First-principles data

Ti2NbRhAl4 in Pmmm / HSE06 / density of states within about 0.2 eV of the Fermi level 0.457 states/eV per atom
LaPtGe in I4_1md / PET-OMat-S (machine-learned potential) / energy of formation -1.10 eV/atom
Cs3RbNa2Sb2 in P3m1 / PBEsol / volume 42.9 Å³/atom
Ba2GeS4 in P21/m / PBEsol / energy of formation -1.53 eV/atom
Mn3Pd2PtNi6 in C2/m / r2SCAN / net moment 1.37 μB/atom
β-yttrium disilicate, (001)-plane biaxial strain: -1% / MACE-MPA-0 (machine-learned potential) / volume 13.3 Å³/atom; vs lab value: unstrained Y2Si2O7 (C2/m): volume = 12.92 Å³/atom (280 K, diffraction)
MoB3 (molybdenum triboride) in R-3m, (0001)-plane biaxial strain: +0.8% / CHGNet 0.3.0 (machine-learned potential) (remark: without LO-TO splitting) / top optical phonon 729 cm-1
half-Heusler HfPdSn, at a pressure of 0.5 GPa / BEEF-vdW / calculated band gap 0.36 eV
SrZrO3 (strontium zirconate) in R3c / PBEsol / energy of formation -3.37 eV/atom; vs lab value: SrZrO3 (Pnma): formation enthalpy = -3.6634 eV/atom (298 K)
B2 MnPd in Pm-3m, +1% biaxial strain in the (110) plane / PBEsol (remark: not the ground state) / density of states within about 0.2 eV of the Fermi level 0.577 states/eV per atom / spin polarisation near the Fermi level -53.95 % / largest spin moment on one atom 3.961 μB / energy relative to the unstrained cell 2.098 meV/atom / mean in-plane stress, positive in tension 2.294 GPa; vs lab value: unstrained MnPd (CuAuI type, P4/mmm): ordered moment = 4.4 μB (for Mn, 298 K, neutron diffraction)
CaMnCr4Se8 in F-43m, +1% uniaxial deformation along [111], cell otherwise fixed / HSE06 / lowest optical phonon at the zone centre (negative if imaginary) 83.53 cm⁻¹
GaGeSbSe4 in R3m, same cell size and shape as ScGeSbSe4 / r2SCAN+rVV10 / density of states within about 0.2 eV of the Fermi level 0.101 states/eV per atom